Simulation summary

| Crystal | Space group | System | Method | Remark | Calculated smallest direct gap [eV] | lab value |
|---|---|---|---|---|---|---|
| ordered WSe1.5Te0.5 | - | two-dimensional crystal | HSE | - | 1.925 | - |
| ZnTe | P63mc, hexagonal | - | HSE06@PBE | - | 2.260 | ZnTe (zinc blende, F-43m): band gap 2.25 eV |
| SnPbHf2O6 | Amm2, orthorhombic | +2% (010) biaxial strain, out-of-plane dimension fixed | r²SCAN | - | 2.860 | - |
| Sc2Al3BN6 | Cm, monoclinic | - | GGA-PBE | - | 2.875 | - |
| Pb2CdS2Se | P3m1, trigonal | - | HSEsol | - | 1.018 | - |
| BP | P63/mmc, hexagonal | - | r2SCAN+rVV10 | doubtful: the gap is so narrow that the bands may be crossed or inverted | 0.273 | BP (F-43m): smallest direct gap 4.25 eV (film, photo- and electroreflectance) |
| cubic SrZrO3 | - | relaxed at 5 GPa from Pm-3m | GW (G0W0 from LDA) | - | 5.557 | - |
| ScTaO4 | P-4m2, tetragonal | - | LDA (VWN) | - | 2.882 | - |
| HfSnS2Se2 | P3m1, trigonal | - | GGA-PBE | - | 1.272 | - |
| MgZn2Te3 | P3m1, trigonal | - | r²SCAN | - | 1.876 | - |
| ordered In0.5Ga1.5O3 | Cm, monoclinic | under biaxial strain of -2.4% in the (100) plane | GGA-PBEsol | - | 1.838 | In0.5Ga1.5O3 (alloy, monoclinic beta-Ga2O3 type (dominant), C2/m): band gap 4.55 eV (film) |
| BeZnO2 | P3m1 | +0.75% biaxial strain in the (0001) plane | GW (G0W0 from PBE) | - | 4.085 | - |
| SrSbSe2F | P4/nmm, tetragonal | under biaxial strain of +2.4% in the (001) plane | HSE | doubtful: the step to a band edge, which was taken from another method's bands, may not hold here | 0.182 | - |
| ordered GeS0.125Se0.875 | Pm, monoclinic | - | rev-vdW-DF2 | - | 0.706 | - |
| 1T-HfS2 | P-3m1 | +1.12% shear strain between [1-100] and [0001] | GW (G0W0 from PBE) | - | 2.800 | - |
| zinc-blende GaP | - | under biaxial strain of -1% in the (110) plane | GGA-PBEsol | - | 1.877 | unstrained GaP (zincblende, F-43m): smallest direct gap 2.78 eV (300 K) |
| ordered Ga0.75Al0.25P0.5As0.5 | Pm, monoclinic | under biaxial strain of -1.6% in the (001) plane | HSE06@PBE | - | 1.879 | - |
| GeSi2O6 | C222, orthorhombic | - | HSEsol | - | 6.638 | - |
| Ga2Al3NAs4 | I-4m2, tetragonal | - | GGA-PBEsol | - | 0.398 | - |
| BN | P-6m2, hexagonal | under biaxial strain of +2% in the (0001) plane | HSE | - | 5.651 | BN (hexagonal layered, P63/mmc): smallest direct gap 6.36 eV (film, 300 K, photocurrent excitation spectroscopy) |
| BC2N | Pmm2, orthorhombic | - | PBE+D3 | - | 1.918 | - |
| CaSnS3 | R3m, rhombohedral | - | HSE06@PBE | - | 0.971 | CaSnS3 (orthorhombic, Pnma): band gap 1.72 eV (film) |
| In3ScN4 | Pm | - | HSE | - | 1.547 | - |
| GaSbBr6 | - | two-dimensional crystal, biaxially strained in plane by +6% | GGA-PBE | - | 2.380 | - |
| ordered MoSe0.25Te1.75 | Pm, monoclinic | - | HSE06@PBE | - | 1.264 | - |
| SrAl2ZrO6 | I-42m | at 2.5 GPa | PBE0@PBE | - | 5.435 | - |
| ordered In2S2.5Se0.5 | C2, monoclinic | - | HSE06@PBE | doubtful: the step to a band edge, which was taken from another method's bands, may not hold here | 1.409 | - |
| B2NP | R3m, rhombohedral | under biaxial strain of +3% in the (0001) plane | HSE06@PBE | - | 2.078 | - |
| ordered GeS0.125Se0.5Te0.375 | Pm, monoclinic | uniaxially strained by +1.5% along [010] | LDA | - | 0.562 | - |
| MgInAlO4 | R3m, rhombohedral | P = 3 GPa | HSE | - | 4.393 | - |
| Ge2O3H2 | R-3, rhombohedral | - | PBE0@PBE | - | 7.158 | - |
| Sc2MgSnO6 | P-6m2, hexagonal | - | PBEsol0 | - | 3.158 | - |